DFT results

PbHg₂Zr₄N₃ in #164 / r2SCAN / cell volume per atom: 16.8 Å^3/atom
CsS₂ in #8 / r²SCAN+rVV10 / cell volume per atom: 33.1 Å^3/atom
chalcopyrite silver indium sulfide / r2SCAN / cell volume per atom: 24.6 Å^3/atom [lab value: volume = 24.16 Å³/atom (diffraction)]
Re₂Pd₂Ag in #164 / r2SCAN / cell volume per atom: 15.2 Å^3/atom
B19 TiPt in #51 / r2SCAN / cell volume per atom: 15.4 Å^3/atom [lab value: TiPt (Pm-3m): volume = 16.26 Å³/atom (diffraction)]
LaTaC₂ in #129 / r2SCAN / cell volume per atom: 16.5 Å^3/atom
ordered InBr₀.₅Cl₀.₅ in #225 / r²SCAN+rVV10 / cell volume per atom: 28.5 Å^3/atom
CaLa3Ru2 in P6/mmm / r2SCAN / cell volume per atom: 29.7 Å^3/atom
Th₃In in #223 / PBE / cell volume per atom: 31.7 Å^3/atom
Zn₃AsI₃ in #38 / r2SCAN / cell volume per atom: 31.0 Å^3/atom
Sn(TeO₃)₂ in #147 / r2SCAN / cell volume per atom: 17.5 Å^3/atom
half-Heusler HfPtSn / r2SCAN / cell volume per atom: 21.3 Å^3/atom [lab value: volume = 20.94 Å³/atom (diffraction)]